r2SCAN gives CuZrF6 (R-3) a mean atomic volume of 14.0 Å³ per atom.
r2SCAN gives V₆GeSn (#200) (at a pressure of 6 GPa) a mean atomic volume of 13.8 Å³ per atom.
r2SCAN gives AuIn₂ (#62) (-2% equibiaxial strain in (010)) a mean atomic volume of 22.3 Å³ per atom. Experiment gives unstrained AuIn2 (Fm-3m) a volume of 22.91 Å³/atom (diffraction).
HSE06 gives Zr₄Ir₄Si₃Ge (#6) a mean atomic volume of 16.1 Å³ per atom.